Q: What does RPA@r2SCAN give for CdHfN2 (R-3m)?
A: The formation energy from the elements is -0.88 eV per atom.

Q: What does AM05 give for PdCuSc2 (Fm-3m) (remark: without LO-TO splitting)?
A: The highest Γ-point phonon frequency is 251 1/cm.

Q: What does SG4 give for Ti (titanium) (P6/mmm) (+2.4% uniaxial strain along [1-100])?
A: The lowest Γ-point phonon frequency excluding acoustic modes (imaginary reported as negative) is 130.4 1/cm.

Task: estimate the r2SCAN+D3(BJ) result for K2PBr5 (I4mm) (on the lattice of K2PCl5) (remark: without LO-TO splitting).
Answer: highest Γ-point phonon frequency 419 1/cm

Q: What does mBEEF give for Fe2TaGe (Fm-3m)?
A: The average DOS within approximately ±0.2 eV of the Fermi level is 0.603 states/eV per atom, the Fermi-surface average of vF is 1.740 10⁵ m/s, the spin polarisation of the electronic states near the Fermi level is 99.48 % and the maximum site-projected spin moment is 0.678 μ_B.

Q: What does LDA give for Rb4SSe (R-3m) (remark: doubtful)?
A: The directionally averaged hole effective mass (harmonic mean) is 2.611 mₑ.

Q: What does GFN1-xTB (tight binding) give for Ti6O (P-31m)?
A: The cell volume per atom is 15.8 Å³ per atom.
Experiment gives it a volume of 15.43 Å³/atom (diffraction).

Task: estimate the SevenNet-0 (machine-learned potential) result for PdCuGa2 (Fm-3m) (remark: without LO-TO splitting).
Answer: highest Γ-point phonon frequency 147 1/cm

Task: estimate the r²SCAN result for Mg3Pd6Ag2Au (C2/m).
Answer: formation energy from the elements -0.48 eV per atom

Q: What does DD-r2SCANH give for GaPOS3 (P1) (+2.4% uniaxial strain along [001])?
A: The calculated smallest valence-to-conduction band gap at the same k-point is 5.076 eV.

Q: What does r²SCAN give for Na2TeO4 (sodium tellurate) (I-42m) (remark: doubtful)?
A: The directionally averaged hole effective mass (harmonic mean) is 7.912 mₑ.

Task: estimate the PBEsol result for Rb2SnHg2Te4 (C2/m) (remark: doubtful).
Answer: εs 32.6

Task: estimate the LDA result for ordered AlP0.5As0.5 (R3m) (+0.75% biaxial strain in the (0001) plane).
Answer: elastic strain energy 1.309 meV/atom and direction-averaged in-plane stress σip (positive for tension) 1.285 GPa

Task: estimate the LDA result for Cd3ZnS3Te (P3m1) (+1.5% biaxial strain in the (0001) plane).
Answer: elastic strain energy 3.227 meV/atom and direction-averaged in-plane stress σip (positive for tension) 1.355 GPa

Q: What does MACE-MPA-0 (machine-learned potential) give for YbPdAg4 (F-43m)?
A: The cell volume per atom is 19.8 Å³ per atom.

Q: What does SevenNet-l3i5 (machine-learned potential) give for NbVW2 (P4/mmm)?
A: The lowest Γ-point phonon frequency excluding acoustic modes (imaginary reported as negative) is 99.64 1/cm.

Q: What does r2SCANh give for ordered Zn0.5Cd0.5SnO3 (R3)?
A: The calculated band-gap energy is 2.53 eV.

Q: What does HSE06 give for AgAlS2 (R-3m) (-1.2% uniaxial strain along [1-100])?
A: The calculated smallest valence-to-conduction band gap at the same k-point is 3.155 eV, the elastic strain energy is 0.909 meV/atom and the axial stress under uniaxial loading (tensile positive) is -1.139 GPa.
Experimentally, unstrained AgAlS2 (chalcopyrite, I-42d) has a band gap of 3.13 eV.

Task: estimate the r²SCAN result for ScTiFe3Re (R3m) (remark: not the ground state; doubtful).
Answer: cell volume per atom 14.5 Å³ per atom

Q: What does HSE06 give for MgAl2Se4 (I-42m)?
A: The calculated band-gap energy is 3.07 eV.

Task: estimate the r²SCAN result for Ba2AlTaO6 (Fm-3m) (+1.5% uniaxial strain along [001]).
Answer: volumetric mass density 7.535 g/cm³, ⟨dNN⟩ 2.145 Å, shortest bond length from Ta to its first coordination sphere 2.012 Å, maximum distance from Ta to its first-shell neighbors 2.022 Å and average transverse strain -0.471 %

Q: What does r2SCAN+SOC give for CaIn2Bi (C2/m)?
A: The average DOS within approximately ±0.4 eV of the Fermi level is 0.421 states/eV per atom.

Task: estimate the SevenNet-l3i5 (machine-learned potential) result for Ca3GaO (Pm-3m).
Answer: cell volume per atom 22.0 Å³ per atom

Task: estimate the LDA result for Rh3Al (P4/mbm).
Answer: average DOS within approximately ±0.4 eV of the Fermi level 0.862 states/eV per atom